TiTa2NbRu4 in Cmmm, orthorhombic, under 16 GPa pressure | PBE | lattice parameter along the a axis 6.476 Å | b-axis lattice constant 8.539 Å | c-axis length 4.267 Å | crystal density 12.77 g/cm³ | mean nearest-neighbor separation 2.648 Å | minimum first-shell distance around Ru 2.594 Å
Mo10Ge3Si3 in Fmm2, orthorhombic | PET-OMat-S (machine-learned potential) | frequency of the lowest Γ-point optical mode (negative values denote imaginary frequencies) 104.2 cm-1
cubic strontium titanate, under biaxial strain of -3% in the (111) plane | r2SCAN | lattice parameter along the a axis 3.856 Å | crystal density 5.324 g/cm³ | mean nearest-neighbor separation 2.078 Å | minimum first-shell distance around Sr 2.680 Å | maximum first-shell bond length around strontium 2.772 Å | perpendicular strain ε⊥ along the (111) normal 1.994 %; vs experiment: unstrained SrTiO3 (cubic perovskite, Pm-3m): a = 3.905 Å (bulk); unstrained SrTiO3 (cubic, Pm-3m): density = 5.1 g/cm³ (298 K)
TaSi4Ge5 in I-4m2, tetragonal | r2SCAN+rVV10 | DOS within ~0.2 eV of EF 0.420 states/eV per atom
rhombohedral perovskite potassium niobate, space group Cc before optimization | MACE-MPA-0 (machine-learned potential) | E_form -2.60 eV atom⁻¹; vs experiment: KNbO3 (orthorhombic perovskite, Amm2): formation enthalpy = -1336 kJ/mol, or -2.769 eV/atom (powder, 298 K, oxide melt solution calorimetry with thermochemical cycle)
Zn3SSe2 in I-4m2, tetragonal, uniaxial strain ∥ [001]: -3%, transverse dimensions constant | Stillinger-Weber (force field) (remark: without LO-TO splitting) | highest Γ-point phonon frequency 447 cm-1
Ti2Pt2S7Se in Cm, monoclinic, in the unit cell of Sn2Pt2S7Se | PBEsol (remark: doubtful) | hole effective mass mh* harmonically averaged over directions 1.130 m_e
ZrSiC2 in R3m, rhombohedral, ε_[0001] = +0.8%, uniaxial | PBEsol | mean transverse normal strain -0.200 %
Zr3NbMo2N6 in Cm, monoclinic | PET-MAD-S 1.6 (machine-learned potential) | volume per atom 11.5 A^3/atom
HfZrC2 in P4/mmm, tetragonal | rev-vdW-DF2 | volume per atom 12.7 A^3/atom
Sc2AsPO8 in I-4m2, tetragonal, ε_[100] = +2%, uniaxial | SevenNet-0+D3(BJ) (machine-learned potential) | E(ε) − E(0) 2.793 meV per atom | uniaxial stress (tension positive) 3.890 GPa
Mg2InAl3O8 in Cm | HSE06@PBE | theoretical Eg 4.70 eV
W2C in P-31m | r2SCAN | volume per atom 12.5 A^3/atom
lanthanum scandate in P2/m, monoclinic | PBE | volume per atom 14.4 A^3/atom; vs experiment: LaScO3 (Pnma): volume = 13.31 Å³/atom (diffraction)
calcium orthostannate in Pbam, orthorhombic, ε_[001] = -0.5%, uniaxial | PET-MAD-S 1.6+D3(BJ) (machine-learned potential) | frequency of the lowest Γ-point optical mode (negative values denote imaginary frequencies) 106.7 cm-1
Ca3NiReSe7 in I4mm, tetragonal, under 1.5 GPa pressure | PBEsol | lattice parameter along the a axis 4.090 Å | c-axis length 31.61 Å | crystal density 5.764 g/cm³ | mean nearest-neighbor separation 2.559 Å | minimum first-shell distance around Re 2.434 Å | maximum first-shell bond length around rhenium 2.446 Å
InGaO3 in C2/m, monoclinic, under 8 GPa pressure | r2SCAN | lattice parameter along the a axis 11.02 Å | b-axis lattice constant 3.090 Å | c-axis length 6.625 Å | crystal density 7.024 g/cm³ | mean nearest-neighbor separation 1.947 Å | minimum first-shell distance around O 1.817 Å
SnGeO2, two-dimensional structure, ε = +2.4% along the shortest lattice translation, zero transverse strain | PBEsol | electron affinity 2.59 eV
platinum disulfide in P-3m1, trigonal | GFN1-xTB (tight binding) (remark: without LO-TO splitting) | highest Γ-point phonon frequency 262 cm-1; vs experiment: PtS2 (P-3m1): highest zone-centre phonon = 343 cm⁻¹ (film, Raman)
ScAlN2 in P3m1, trigonal, ε_[11-20] = +2.4%, uniaxial | PBE | theoretical lowest direct bandgap 3.240 eV
Nb3WC2 in Cm, -0.5% uniaxial strain along [001] | PBEsol | volume per atom 13.3 A^3/atom
TaW3Mo2 in Amm2, orthorhombic, strained +2.25% in shear between [100] and [001] | AM05 | DOS within ~0.2 eV of EF 0.436 states/eV per atom
2H-tungsten diselenide, under biaxial strain of +1% in the (0001) plane | GW (G₀W₀@PBE) (remark: doubtful) | theoretical Eg 1.16 eV; vs experiment: unstrained WSe2 (P63/mmc): band gap = 1.2 eV (indirect)
W4S2Se3Te3 in P3m1, trigonal | r2SCAN+rVV10 (remark: doubtful: the gap is so narrow that the bands may be crossed or inverted) | theoretical lowest direct bandgap 0.047 eV